DFT (PBEsol) predicts that the (11-20) surface plane of In3Ga2PSb4 (space group R3m, #160) (4.4 Å thin film) has a γ_surf of 0.34 J/m^2.

DFT (LDA) predicts that Ca3Cu2O5 (space group Immm) has a density of states within about 0.4 eV of the Fermi energy of 0.185 states/eV per atom.

DFT (r2SCAN) gives a neutral Ga vacancy (site 2 of 3) in Ga3Al3PAs5 (space group P1) (24-atom cell) a mean outward relaxation of the nearest neighbours around the defect of -0.092 Å and a largest host-atom relaxation distance of 0.124 Å.

r2SCAN+D3(BJ)-ATM+SOC gives the (110) surface of SrLa2Ag (space group P4mm) (8.0 Å film) a density of states within about 0.2 eV of the Fermi energy of 1.152 states/eV per atom.

HLE16 gives the (100) surface plane of RaSr2F6 (space group I4/mmm, #139) (4.2 Å thin film) an ionization potential of 8.51 eV.

r2SCAN-L gives TaNbC2 (space group P4/nmm, #129) a density of states within about 0.2 eV of the Fermi energy of 0.339 states/eV per atom.

rMS-RPBEl predicts that neutral V_Pt (11-fold site) in Pt5SiBi (space group P4/mmm, #123) (pure-element reservoirs, 28-atom supercell) (remark: doubtful: it includes the strain energy of another functional's geometry) has a defect formation energy of 0.98 eV.

optB88-vdW gives neutral V_La in LaTa2Ir2 (space group I4/mmm, #139) (calculated in a cell of 25 atoms) a density of states within about 0.4 eV of the Fermi energy of 0.620 states/eV per atom.

hybrid DFT (HSE06) predicts that Zn_Al in BaPd2Al (space group R-3m, #166) (1/8 substitution) (remark: doubtful: it includes the strain energy of another functional's geometry) has a substitutional energy of 0.59 eV.

hybrid DFT (HSE06) gives In8BiAs9 (space group Cm, #8) (pair arrangement: intermediate) a calculated largest E_g near the Fermi energy of 0.465 eV and a calculated E_LUMO − E_HOMO of 0.465 eV.

SOGGA predicts that the (100) surface plane of WFe2Ni (space group I-4m2, #119) (7.2 Å thin film) (remark: doubtful: it includes the strain energy of another functional's geometry) has a γ_surf of 3.52 J/m^2.

hybrid DFT (HSE06) gives neutral S_Se (site 3 of 7) in Sn2Pt3S3Se7 (space group P3m1, #156) (pure-element reservoirs, 45-atom supercell) (remark: doubtful: it includes the strain energy of another functional's geometry) a defect formation energy of -0.15 eV.

hybrid DFT (HSE06) gives the (110) surface plane of MnFe2Ni (space group P4mm, #99) (6.9 Å thin film) a net magnetization of 2.66 Bohr magnetons per atom.

hybrid DFT (HSE06) gives In3GaSb4 (space group Cm, #8) a calculated E_LUMO − E_HOMO of 0.190 eV.

hybrid DFT (HSE06) predicts that Se_S in Ag2CuSbS4 (space group I-42m, #121) (1/16 substitution) (remark: doubtful: the average over energy may be far from the value at the Fermi level itself, and can even change the other way) has a density of states within about 0.4 eV of the Fermi energy of 0.020 states/eV per atom.

AM05 gives the (100) surface plane of PtAl3 (space group Pnma, #62) (13.7 Å thin film) a density of states within about 0.2 eV of the Fermi energy of 0.352 states/eV per atom.

hybrid DFT (HSE06) gives NaHf2VF11 (space group C2/m, #12) a calculated largest E_g near the Fermi energy of 5.254 eV, a calculated E_LUMO − E_HOMO of 4.052 eV and a maximum spin magnetic moment on a single atom of 2.464 μ_B.

PBEsol+D3(BJ) predicts that SrHOI (space group Pnma, #62) (remark: doubtful: it includes the strain energy of another functional's geometry) has a ΔE_f of -2.21 eV/atom.

hybrid DFT (HSE06) predicts that a (010)-cut slab of MgCoGa2 (~7 Å thick, indexed on the ordered crystal's axes, outermost Ga replaced by In) (remark: doubtful: this k-mesh is coarse for a metal) has a workfunction of 4.22 eV.

DFT (r2SCAN) gives SrMo2Si2C (space group P4/mmm, #123) a lattice parameter along the a axis of 4.212 Å and a c-axis lattice parameter of 5.596 Å.

DFT (PBEsol) predicts that CrIr4Ru (space group Amm2) has a calculated electronic band gap of 0.00 eV.

PET-OMat-S (machine-learned potential) predicts that A15 Nb3Pb (space group Pm-3n, #223) has a ΔE_f of 0.11 eV/atom. When it is measured, the formation enthalpy is -41.6 kJ/mol (high-temperature direct synthesis calorimetry).

r2SCAN+D3(BJ) predicts that neutral V_S in TiPt2S2Se4 (space group P-3m1, #164) (calculated in a cell of 36 atoms) has a mean outward relaxation of the nearest neighbours around the defect of 0.301 Å and a largest host-atom relaxation distance of 0.316 Å.

DFT (r2SCAN) gives the (100) surface plane of CdHg4SSe4 (space group I-4m2, #119) (4.3 Å thin film) a calculated minimum direct band gap of 1.432 eV.